## CeIn3 (Pm-3m)
MACE-MPA-0 (a learned potential that was trained on PBE), at its own relaxed structure and not DFT's results
atomic volume: 26.1 Å³ per atom
measured: volume = 25.80 Å³/atom (diffraction)

## bixbyite-type Tm2S3, structure relaxed at the r²SCAN level
B3LYP results
remark: 4f levels left out
theoretical band-gap energy: 3.62 eV
measured: Tm2S3 (cubic): band gap = 2.43 eV

## lacunar spinel GaV4Se8 (F-43m)
r2SCAN+rVV10 results
cohesive energy E_coh: 4.34 eV per atom

## marcasite-type FeSe2 (Pnnm)
LDA results
elastic constant C33: 280 GPa
elastic constant C44: 80.6 GPa
elastic constant C66: 139 GPa

## CaFeSi2O6 (C2/c)
PBE+U results
remark: in its own antiferromagnetic order
total magnetic moment per atom: 0.00 μB per atom

## K3SmGa3B12S12I (P6_322)
HSEsol results
remark: 4f levels left out
theoretical direct band gap: 3.40 eV
measured: optical gap = 2.35 eV (diffuse reflectance)

## orthorhombic PdS2 (Pbca)
HSEsol results
theoretical direct band gap: 2.02 eV

## L12 ScAl3
HSEsol results
compression modulus: 96 GPa
measured: bulk modulus = 99 GPa (L1_2, 298 K)

## SbAs (R3m)
revPBE+D3 results
a-axis lattice constant: 4.030 Å
c-axis lattice parameter: 10.308 Å
measured: a = 4.066, c = 10.889 Å (single crystal, 295 K, single-crystal X-ray diffraction)

## pyrope garnet Mg3Al2Si3O12
rev-vdW-DF2 results
rigidity modulus μ of the isotropic aggregate: 87.2 GPa
E_iso: 222 GPa
isotropic Poisson's ratio: 0.274
elastic constant C11: 282 GPa
elastic constant C12: 104 GPa
elastic constant C13: 104 GPa
measured: shear modulus = 89 GPa (pyrope, garnet, single crystal, 298 K), Poisson's ratio = 0.274 (295 K, Voigt-Reuss-Hill average of measured elastic constants), C11 = 296 GPa (pyrope, single crystal, 298 K, adiabatic), C12 = 111 GPa (pyrope, single crystal, 298 K, adiabatic)

## PbVO2(SeO3)F (Pbca)
r2SCAN, corrected for spin-orbit coupling results
heat of formation: -1.81 eV per atom

## ErPdSb (F-43m)
B3LYP results
rigidity modulus μ of the isotropic aggregate: 42.8 GPa
E_iso: 110 GPa
isotropic Poisson's ratio: 0.290
elastic constant C11: 134 GPa
elastic constant C12: 64.6 GPa
elastic constant C13: 64.6 GPa
measured: Young's modulus = 123 GPa (half-Heusler, polycrystal, PEM)

## bismuthinite (Bi2S3) (Pnma)
r²SCAN results
cohesive energy E_coh: 3.09 eV per atom
measured: cohesive energy = 2.89 eV per atom (heats of formation)

## Si2ON2 (Cmc2_1)
revTPSS results
elastic constant C33: 306 GPa
elastic constant C44: 134 GPa
elastic constant C66: 74.7 GPa

## ZrNiSn half-Heusler, structure relaxed at the r²SCAN level
B3LYP results
theoretical direct band gap: 1.64 eV
measured: smallest direct gap = 1.0 eV (half-Heusler, single crystal, optical reflectivity with Kramers-Kronig analysis)

## TeI4 (I41/amd)
LAK results
atomic volume: 45.9 Å³ per atom

## A15 Mo3Si (Pm-3n)
PBE+D3 results
a-axis lattice constant: 4.857 Å
measured: a = 4.89 Å

## cotunnite (PbCl2), based on the r²SCAN-rVV10 crystal structure
RPA results
cohesive energy E_coh: 3.12 eV per atom
measured: cohesive energy = 191.2 kcal/mol, or 2.764 eV per atom (experimental atomization energy per formula unit)

## sulvanite Cu3VS4 (P-43m)
OFR2 results
remark: without LO-TO splitting
top zone-centre optical mode: 446 cm-1

## Mn15Si26 (I-42d)
LDA results
atomic volume: 11.4 Å³ per atom
measured: volume = 12.18 Å³/atom (diffraction)

## GaAs, structure relaxed at the r²SCAN level
PBE0 results
theoretical direct band gap: 1.93 eV
measured: band gap = 1.42 eV (300 K, bulk)

## vulcanite CuTe
OFR2 results
atomic volume: 23.0 Å³ per atom
measured: volume = 22.45 Å³/atom (diffraction)

## KAl3(SO4)2(OH)6 (R-3m)
revTPSS results
a-axis lattice constant: 7.036 Å
c-axis lattice parameter: 17.485 Å
measured: a = 6.96, c = 17.41 Å (alunite)

## Fe2BP3O12 (P6_3/m)
r2SCAN+D4 results
heat of formation: -2.27 eV per atom